Computed values

Q: What does GGA-PBEsol give for N8Si5Zr (space group #166)?
A: The directionally averaged long-wavelength refractive index is 2.558.

Task: estimate the r2SCAN meta-GGA result for BiF6Tl (space group #166) (remark: doubtful: two programs disagree under PBEsol).
Answer: directionally averaged long-wavelength refractive index 1.676

Q: What does GGA-PBEsol give for MgP2 (space group #33)?
A: The directionally averaged long-wavelength refractive index is 2.801.

Q: What does GGA-PBEsol give for ordered BeZnS1.75Se0.25 (space group #156)?
A: The directionally averaged long-wavelength refractive index is 2.409 and the birefringence (ne − no) is 0.049.

Task: estimate the GGA-PBEsol result for ordered CsSr0.5Ca0.5H3 (space group #225).
Answer: directionally averaged long-wavelength refractive index 1.886 and birefringence (ne − no) 0.000

Q: What does r2SCAN+D3(BJ) give for zinc molybdate (ZnMoO4) (space group #14) (-0.5% (001) biaxial strain)?
A: The directionally averaged long-wavelength refractive index is 1.521.

Q: What does r2SCAN meta-GGA give for SbScSe3 (space group #11) (remark: doubtful)?
A: The directionally averaged long-wavelength refractive index is 3.113.

Q: What does GGA-PBEsol give for Al5N6Sc (space group #115)?
A: The directionally averaged long-wavelength refractive index is 2.263 and the birefringence (ne − no) is 0.010.

Q: What does r2SCAN meta-GGA give for S2Sn2SrTe (space group #5) (remark: doubtful)?
A: The directionally averaged long-wavelength refractive index is 4.198.

Q: What does GGA-PBEsol give for RbYO2 (space group P63/mmc)?
A: The directionally averaged long-wavelength refractive index is 1.946 and the birefringence (ne − no) is -0.094.

Q: What does GGA-PBEsol give for matlockite-type FISr?
A: The directionally averaged long-wavelength refractive index is 1.911 and the birefringence (ne − no) is -0.099.

Task: estimate the r2SCAN meta-GGA result for Ag2InSe6Sr2Y (space group #8) (remark: doubtful).
Answer: directionally averaged long-wavelength refractive index 2.785

Task: estimate the r2SCAN meta-GGA result for Ge2LuO7Y (space group #5).
Answer: directionally averaged long-wavelength refractive index 1.822

Task: estimate the GGA-PBEsol result for wurtzite BAs (space group P63mc) (at 8 GPa).
Answer: directionally averaged long-wavelength refractive index 3.091 and birefringence (ne − no) 0.095
In the lab, BAs (F-43m) at ambient pressure shows a refractive index of 3.04 (at 908 nm, Fabry-Perot interference).

Q: What does GGA-PBEsol give for Ge2O6Zr (space group #162)?
A: The directionally averaged long-wavelength refractive index is 2.171 and the birefringence (ne − no) is 0.010.

Task: estimate the GGA-PBEsol result for Ag3Se2TaTe2 (space group #35).
Answer: directionally averaged long-wavelength refractive index 2.576